Calculated properties

beta-Ge3N4 was studied in MS2, where its electron effective mass equals 0.23 m_0. Within DFT-PBEsol, rhombohedral NaAgCl2 (R-3m, no. 166) (remark: doubtful: it includes the strain energy of another functional's geometry) is found to have a relative energy vs. P3m1 ordering of 2.610 meV/atom. tetragonal SmPd2Ga2 (I4/mmm, no. 139) (-2.4% uniaxial deformation along [100], cell otherwise fixed) was studied in DFT-PBE, where its ⟨dNN⟩ equals 2.667 Å, its shortest Pd nearest-neighbour distance equals 2.523 Å and its maximum first-shell bond length around palladium equals 2.536 Å. Within PBE+D3(BJ), trigonal InGa3TeSe3 (P3m1, no. 156) (+2% uniaxial deformation along [11-20]) is found to have a strain energy Es of 2.017 meV/atom and a uniaxial stress (+ tensile, − compressive) of 1.246 GPa. Within PBE+SOC, a two-dimensional structure of GaSe (+3% in-plane uniaxial strain perpendicular to the shortest lattice vector) is found to have an electron affinity (EA) of 4.23 eV. Within DFT-r2SCAN, tetragonal PbRu2SnO6 (P4/mmm, no. 123) (remark: doubtful) is found to have an E_form of -1.01 eV/atom. elpasolite Cs2LiLaCl6 (using the Cs2LiYCl6 cell parameters) was studied in DFT-PBE (remark: without LO-TO splitting), where its highest-frequency Γ mode without LO–TO splitting equals 276 1/cm. monoclinic HfZrSe2Te2 (P2/m, no. 10) (+2.4% uniaxial deformation along [001]) was studied in r²SCAN+D3(BJ), where its calculated energy band gap equals 0.00 eV. Within DFT-PBEsol, rhombohedral Cd2SeTe (R3m, no. 160) (-3.6% (0001) biaxial strain) is found to have a mean in-plane stress σ∥ (positive = tensile) of -2.911 GPa. hexagonal W3MoS8 (P-6m2, no. 187) was studied in DFT-PBEsol (remark: doubtful: it includes the strain energy of another functional's geometry), where its E_form equals -0.92 eV/atom. Within DFT-PBEsol, tetragonal Pb2CoZnS4 (P4/mmm, no. 123) is found to have a cell parameter a of 4.433 Å, a lattice constant c of 9.810 Å, a volumetric mass density of 5.746 g/cm³, a ⟨dNN⟩ of 2.363 Å, a shortest Zn nearest-neighbour distance of 2.128 Å and a maximum first-shell bond length around zinc of 2.128 Å. Within DFT-r2SCAN, rhombohedral GaAl3As3P (R3m, no. 160) is found to have a Hill-averaged shear modulus GH of 47.15 GPa, a modulus of elasticity (Hill average) of 118.0 GPa, an elastic constant C11 of 150.5 GPa, an elastic constant C12 of 48.29 GPa and an elastic constant C13 of 38.22 GPa. Within DFT-PBEsol, tetragonal Cs3PtO2 (P42/mnm, no. 136) (remark: doubtful) is found to have a density of states within about 0.4 eV of the Fermi energy of 0.739 states/eV per atom. Within DFT (LDA), rocksalt YSb (Fm-3m, no. 225) is found to have a calculated energy band gap of 0.00 eV. Within AM05, tetragonal LaYAl2O6 (I-42m, no. 121) (-0.5% (001) biaxial strain) is found to have an electron effective mass of 0.60 m_0. A two-dimensional structure of BiSbTe3 (+0.8% in-plane biaxial strain) was studied in DFT-PBEsol, where its strain energy Es equals 0.767 meV/atom and its average in-plane stress (tensile positive) equals 0.583 N/m. GeSi7C8 (R3m) (+0.8% biaxial strain in the (0001) plane) was studied in GFN1-xTB (tight binding), where its calculated energy band gap equals 2.12 eV. Within GFN1-xTB (tight binding), monoclinic SnSi5Ge6 (Pm, no. 6) is found to have a harmonic average of the effective mass of holes over crystal directions of 0.159 m_0, a Hill-averaged shear modulus GH of 35.40 GPa, a modulus of elasticity (Hill average) of 91.58 GPa, a Hill-averaged Poisson ratio of 0.294 and an empirical Vickers hardness estimate of 5.345 GPa. Within RPBE+U, Cs2MoZnF6 (Fm-3m) is found to have a density of states within about 0.2 eV of the Fermi energy of 0.766 states/eV per atom, a spin polarization ratio near the Fermi energy of 100 % and a largest atomic spin magnetic moment of 1.748 Bohr magnetons. trigonal AlB3N4 (P3m1, no. 156) (+1% (11-20) biaxial strain) was studied in DFT-HSE06, where its calculated lowest direct bandgap equals 6.169 eV. Within PBE+D3(BJ), monoclinic VPtS4 (P2/m, no. 10) is found to have a volume per atom of 17.4 A^3/atom. orthorhombic KAgAlF5 (Pmmm, no. 47) (+3.38% shear deformation between [001] and [100]) was studied in DFT-PBEsol, where its strain energy Es equals 0.722 meV/atom and its shear stress equals 0.459 GPa. Within DFT (LDA), tetragonal Si (I4/mmm, no. 139) is found to have a volume per atom of 14.1 A^3/atom. Experiment gives Si (Fd-3m) a volume of 20.02 Å³/atom (298 K, diffraction). orthorhombic HfSnO4 (Cmmm, no. 65) (-1% (001) biaxial strain) was studied in PET-OMat-S (machine-learned potential), where its strain energy Es equals 2.596 meV/atom and its mean in-plane stress σ∥ (positive = tensile) equals -3.295 GPa. Pt (Fm-3m) (-1.2% biaxial strain in the (111) plane) was studied in LAK, where its calculated energy band gap equals 0.00 eV. In experiments on unstrained Pt (Fm-3m), the band gap is 0 eV (a metal, no gap). tetragonal Pb2RuNbO6 (I4/m, no. 87) was studied in MACE-MPA-0 (machine-learned potential), where its lowest optical phonon frequency at Γ (imaginary shown as negative) equals -51.15 1/cm. polar orthorhombic ZrO2 (-0.5% (001) biaxial strain) was studied in DFT (LDA), where its volume per atom equals 10.9 A^3/atom. Experimentally, unstrained ZrO2 (Pca21) has a volume of 11.28 Å³/atom (diffraction). LiCaInF6 (P-31c) was studied in DFT-PBE, where its cell parameter a equals 5.366 Å, its lattice constant c equals 9.995 Å, its volumetric mass density equals 3.675 g/cm³ and its ⟨dNN⟩ equals 2.107 Å. Within DFT-PBE, cubic Cr21Ga2C6 (Fm-3m, no. 225) is found to have a calculated k-mesh bandgap (can be wider than the actual bandgap, values under 0.1 eV given as 0) of 0.00 eV. Within rev-vdW-DF2, a two-dimensional structure of GeSb2S4 (using the GeSb2Se4 cell parameters) (remark: doubtful) is found to have a work function of 5.43 eV. Within BLYP, cubic V3Si (pressure: 12 GPa) is found to have a calculated energy band gap of 0.00 eV. In experiments on V3Si (Pm-3n) at ambient pressure, the band gap is 0 eV (a metal, no gap). Within DFT-PBE, Ba2CaMoO6 (Fm-3m) (-1.5% biaxial strain in the (001) plane) is found to have an electron effective mass of 0.87 m_0.